RbAuF6 (R-3): calculated and measured properties

Lattice constant a
- calculated, r2SCAN: 7.623 Å
- calculated, HSE06: 7.799 Å
- measured: 7.638 Å (powder X-ray diffraction)

Lattice constant c
- calculated, r2SCAN: 7.559 Å
- calculated, HSE06: 7.743 Å
- measured: 7.608 Å (powder X-ray diffraction)